First-principles data

Calculations on Ge7Si [P3m1] with GGA-PBEsol yield an elastic stiffness c44 of 42.41 GPa.
Calculations on GaInSb2 [P3m1] with MACE-MPA-0+D3(BJ) (machine-learned potential) yield an elastic stiffness c44 of 19.02 GPa, a Poisson's ratio ν_H in the Hill approximation of 0.307, a Vickers hardness H_V from an empirical formula of 3.233 GPa, a longitudinal acoustic velocity (polycrystalline average) of 3.702 km/s, an aggregate shear-wave velocity V_S of 1.954 km/s and an elastic-constant Debye temperature T_D of 205.5 K.
With SevenNet-l3i5 (machine-learned potential), we obtain for Mo2WC3 [P-6m2] an elastic stiffness c44 of 152.6 GPa, a Poisson's ratio ν_H in the Hill approximation of 0.312, a longitudinal acoustic velocity (polycrystalline average) of 7.451 km/s, an aggregate shear-wave velocity V_S of 3.897 km/s and an elastic-constant Debye temperature T_D of 592.2 K.
Calculations on Li4ReO4 [I4/m] with CHGNet 0.3.0 (machine-learned potential) (remark: doubtful: it relaxed to a cell whose proportions differ from the given one's by over 8%) yield an elastic stiffness c44 of 14.10 GPa and a Poisson's ratio ν_H in the Hill approximation of 0.358.
With SevenNet-l3i5 (machine-learned potential), we obtain for TiZrHfN3 [I4mm] an elastic stiffness c44 of 99.67 GPa, a Poisson's ratio ν_H in the Hill approximation of 0.289, a longitudinal acoustic velocity (polycrystalline average) of 6.872 km/s, an aggregate shear-wave velocity V_S of 3.744 km/s and an elastic-constant Debye temperature T_D of 553.8 K.
Calculations on trigonal Te [P3221] with GGA-PBEsol yield an elastic stiffness c44 of 45.78 GPa, a Poisson's ratio ν_H in the Hill approximation of 0.235, a longitudinal acoustic velocity (polycrystalline average) of 3.206 km/s, an aggregate shear-wave velocity V_S of 1.886 km/s and an elastic-constant Debye temperature T_D of 196.0 K. In the lab, it shows a C44 of 31.8 GPa (single crystal), a Poisson's ratio of 0.33 (hexagonal), a longitudinal speed of sound of 2.61 km/s (hexagonal, 293 K), a transverse speed of sound of 1.41 km/s (polycrystal, 98% dense, ultrasonic pulse-echo) and a Debye temperature of 153 K (low temperature limit).
With PET-OMat-S (machine-learned potential), we obtain for SrAg2As2 [P4/nmm] an elastic stiffness c44 of 18.11 GPa, a Poisson's ratio ν_H in the Hill approximation of 0.370, a longitudinal acoustic velocity (polycrystalline average) of 3.583 km/s, an aggregate shear-wave velocity V_S of 1.629 km/s and an elastic-constant Debye temperature T_D of 193.0 K.
With MACE-MPA-0 (machine-learned potential), we obtain for GaTlP2 [R3m] an elastic stiffness c44 of 20.54 GPa, a Poisson's ratio ν_H in the Hill approximation of 0.336, a longitudinal acoustic velocity (polycrystalline average) of 4.120 km/s, an aggregate shear-wave velocity V_S of 2.048 km/s and an elastic-constant Debye temperature T_D of 236.7 K.
With GGA-PBEsol, we obtain for rock-salt InAs [Fm-3m] an elastic stiffness c44 of 17.86 GPa, a Poisson's ratio ν_H in the Hill approximation of 0.317, a longitudinal acoustic velocity (polycrystalline average) of 4.036 km/s, an aggregate shear-wave velocity V_S of 2.089 km/s and an elastic-constant Debye temperature T_D of 246.7 K. Experiment gives InAs (F-43m) a Poisson's ratio of 0.3, a longitudinal speed of sound of 4.2 km/s, a transverse speed of sound of 2.35 km/s and a Debye temperature of 249 K (bulk value).
With GFN1-xTB (tight binding), we obtain for Ga3AlP4 [P-4m2] an elastic stiffness c44 of 43.16 GPa, a Poisson's ratio ν_H in the Hill approximation of 0.288, a Vickers hardness H_V from an empirical formula of 5.192 GPa, a longitudinal acoustic velocity (polycrystalline average) of 5.861 km/s, an aggregate shear-wave velocity V_S of 3.198 km/s and an elastic-constant Debye temperature T_D of 377.7 K.
With MACE-MPA-0+D3(BJ) (machine-learned potential), we obtain for LuScO3 [R32] an elastic stiffness c44 of 85.93 GPa, a Poisson's ratio ν_H in the Hill approximation of 0.290, a longitudinal acoustic velocity (polycrystalline average) of 6.243 km/s, an aggregate shear-wave velocity V_S of 3.395 km/s and an elastic-constant Debye temperature T_D of 485.4 K.
Calculations on GaAl5P6 [P31m] with GFN1-xTB (tight binding) yield an elastic stiffness c44 of 29.73 GPa, a Poisson's ratio ν_H in the Hill approximation of 0.266, a Vickers hardness H_V from an empirical formula of 5.615 GPa, a longitudinal acoustic velocity (polycrystalline average) of 6.822 km/s, an aggregate shear-wave velocity V_S of 3.855 km/s and an elastic-constant Debye temperature T_D of 458.4 K.
Calculations on LiPbAs [P42/mmc] with PET-MAD-S 1.6 (machine-learned potential) yield an elastic stiffness c44 of 3.54 GPa.
Calculations on akimotoite (MgSiO3) [R-3] with PET-MAD-S 1.6 (machine-learned potential) yield an elastic stiffness c44 of 106.6 GPa, a Poisson's ratio ν_H in the Hill approximation of 0.228, a longitudinal acoustic velocity (polycrystalline average) of 9.982 km/s, an aggregate shear-wave velocity V_S of 5.922 km/s and an elastic-constant Debye temperature T_D of 947.1 K. Experimentally, it has a C44 of 106 GPa (ilmenite, single crystal), a Poisson's ratio of 0.24 (akimotoite), a longitudinal speed of sound of 10.1 km/s (akimotoite), a transverse speed of sound of 5.89 km/s (ilmenite, 298 K, isotropic average from elastic moduli) and a Debye temperature of 943 K (from elastic constants, from the density and sound velocities measured by Weidner and Ito).
With MACE-MPA-0 (machine-learned potential), we obtain for wurtzite cadmium(II) sulfide an elastic stiffness c44 of 12.80 GPa, a Poisson's ratio ν_H in the Hill approximation of 0.368, a longitudinal acoustic velocity (polycrystalline average) of 3.940 km/s, an aggregate shear-wave velocity V_S of 1.798 km/s and an elastic-constant Debye temperature T_D of 202.8 K. In the lab, it shows a C44 of 15.3 GPa (greenockite, single crystal, 298 K, constant electric field), a Poisson's ratio of 0.38 (hexagonal, 293 K, polycrystal average from single-crystal data), a longitudinal speed of sound of 4.5 km/s (single crystal, 300 K, piezoelectrically active mode), a transverse speed of sound of 1.8 km/s (300 K) and a Debye temperature of 219 K (wurtzite, 0 K).
Calculations on Sn2CGe [P63mc] with PET-OMat-S (machine-learned potential) yield an elastic stiffness c44 of 26.66 GPa.
Calculations on SnInAg6 [P4/mmm] with MACE-MPA-0 (machine-learned potential) yield an elastic stiffness c44 of 23.82 GPa, a Poisson's ratio ν_H in the Hill approximation of 0.383, a longitudinal acoustic velocity (polycrystalline average) of 3.075 km/s, an aggregate shear-wave velocity V_S of 1.339 km/s and an elastic-constant Debye temperature T_D of 167.9 K.
With PET-OMat-S (machine-learned potential), we obtain for Sr2TiFeO6 [P4/mmm] an elastic stiffness c44 of 98.92 GPa, a Poisson's ratio ν_H in the Hill approximation of 0.241, a longitudinal acoustic velocity (polycrystalline average) of 7.029 km/s, an aggregate shear-wave velocity V_S of 4.103 km/s and an elastic-constant Debye temperature T_D of 589.8 K.
Calculations on Cu [Fm-3m] with AM05 yield an elastic stiffness c44 of 95.34 GPa, a Poisson's ratio ν_H in the Hill approximation of 0.336, a longitudinal acoustic velocity (polycrystalline average) of 5.118 km/s, an aggregate shear-wave velocity V_S of 2.542 km/s and an elastic-constant Debye temperature T_D of 378.3 K. In experiments on it, the C44 is 75.8 GPa (fcc), the Poisson's ratio is 0.35 (fcc, 293 K), the longitudinal speed of sound is 4760 m/s (fcc), the transverse speed of sound is 2325 m/s (fcc) and the Debye temperature is 344 K (fcc, 0 K, from elastic constants).
Calculations on Ga2NiLi [Fm-3m] with DFT-LDA yield an elastic stiffness c44 of 103.6 GPa, a Poisson's ratio ν_H in the Hill approximation of 0.302, a longitudinal acoustic velocity (polycrystalline average) of 5.166 km/s, an aggregate shear-wave velocity V_S of 2.751 km/s and an elastic-constant Debye temperature T_D of 400.0 K.
With GGA-PBEsol, we obtain for Sn2Ge3Si3 [P3m1] an elastic stiffness c44 of 33.47 GPa, a Poisson's ratio ν_H in the Hill approximation of 0.258, a Vickers hardness H_V from an empirical formula of 5.697 GPa, a longitudinal acoustic velocity (polycrystalline average) of 5.021 km/s, an aggregate shear-wave velocity V_S of 2.869 km/s and an elastic-constant Debye temperature T_D of 327.1 K.
With PET-MAD-S 1.6 (machine-learned potential), we obtain for Al5In3P8 [P3m1] an elastic stiffness c44 of 32.41 GPa, a Poisson's ratio ν_H in the Hill approximation of 0.276, a Vickers hardness H_V from an empirical formula of 5.970 GPa, a longitudinal acoustic velocity (polycrystalline average) of 6.165 km/s, an aggregate shear-wave velocity V_S of 3.428 km/s and an elastic-constant Debye temperature T_D of 403.0 K.
With MACE-MPA-0 (machine-learned potential), we obtain for HgZnSeTe [P3m1] an elastic stiffness c44 of 13.50 GPa, a Poisson's ratio ν_H in the Hill approximation of 0.340, a longitudinal acoustic velocity (polycrystalline average) of 3.067 km/s, an aggregate shear-wave velocity V_S of 1.509 km/s and an elastic-constant Debye temperature T_D of 162.0 K.
With GGA-PBE, we obtain for L12 InPt3 [Pm-3m] an elastic stiffness c44 of 82.17 GPa, a Poisson's ratio ν_H in the Hill approximation of 0.352, a longitudinal acoustic velocity (polycrystalline average) of 4.025 km/s, an aggregate shear-wave velocity V_S of 1.922 km/s and an elastic-constant Debye temperature T_D of 252.3 K. Measurements on it find a Debye temperature of 272 K (Cu3Au type, calorimetric, extrapolated to 0 K).
With GGA-PBEsol, we obtain for NiHfGe [F-43m] an elastic stiffness c44 of 93.89 GPa.
With GGA-PBEsol, we obtain for face-centered cubic magnesium metal an elastic stiffness c44 of 25.58 GPa, a Poisson's ratio ν_H in the Hill approximation of 0.313, a longitudinal acoustic velocity (polycrystalline average) of 5.719 km/s, an aggregate shear-wave velocity V_S of 2.983 km/s and an elastic-constant Debye temperature T_D of 351.2 K. In experiments on Mg (P63/mmc), the longitudinal speed of sound is 5.77 km/s (polycrystal, 295 K) and the Debye temperature is 400 K (low-temperature value). In experiments on Mg (hcp, P63/mmc), the Poisson's ratio is 0.28 (298 K). In experiments on Mg (phase not stated), the transverse speed of sound is 3.05 km/s (polycrystal, drawn and annealed).
Calculations on TiAl2SrO6 [P4/mmm] with MACE-MPA-0 (machine-learned potential) yield an elastic stiffness c44 of 89.60 GPa, a Poisson's ratio ν_H in the Hill approximation of 0.261, a longitudinal acoustic velocity (polycrystalline average) of 8.311 km/s, an aggregate shear-wave velocity V_S of 4.724 km/s and an elastic-constant Debye temperature T_D of 722.6 K.
With PET-OMAD-S (machine-learned potential), we obtain for RhTa2 [I4/mcm] an elastic stiffness c44 of 58.61 GPa, a Poisson's ratio ν_H in the Hill approximation of 0.385, a longitudinal acoustic velocity (polycrystalline average) of 4.343 km/s, an aggregate shear-wave velocity V_S of 1.880 km/s and an elastic-constant Debye temperature T_D of 247.6 K.
With SevenNet-0 (machine-learned potential), we obtain for Cd2SSe [P-4m2] an elastic stiffness c44 of 19.93 GPa, a Poisson's ratio ν_H in the Hill approximation of 0.366, a longitudinal acoustic velocity (polycrystalline average) of 3.647 km/s, an aggregate shear-wave velocity V_S of 1.679 km/s and an elastic-constant Debye temperature T_D of 185.2 K.
With EAM (force field), we obtain for TiCoTa [P3m1] an elastic stiffness c44 of 33.53 GPa, a Poisson's ratio ν_H in the Hill approximation of 0.401, a longitudinal acoustic velocity (polycrystalline average) of 4.232 km/s, an aggregate shear-wave velocity V_S of 1.720 km/s and an elastic-constant Debye temperature T_D of 232.2 K.
Calculations on AlTlSb2 [P-4m2] with SevenNet-l3i5 (machine-learned potential) yield an elastic stiffness c44 of 12.13 GPa, a Poisson's ratio ν_H in the Hill approximation of 0.370, a longitudinal acoustic velocity (polycrystalline average) of 2.982 km/s, an aggregate shear-wave velocity V_S of 1.356 km/s and an elastic-constant Debye temperature T_D of 140.1 K.
Calculations on Al2NP [P-4m2] (fixed Ga2NP cell) with PBE+D3(BJ) yield an elastic stiffness c44 of 87.38 GPa, a Poisson's ratio ν_H in the Hill approximation of 0.219, a longitudinal acoustic velocity (polycrystalline average) of 8.296 km/s, an aggregate shear-wave velocity V_S of 4.978 km/s and an elastic-constant Debye temperature T_D of 655.1 K.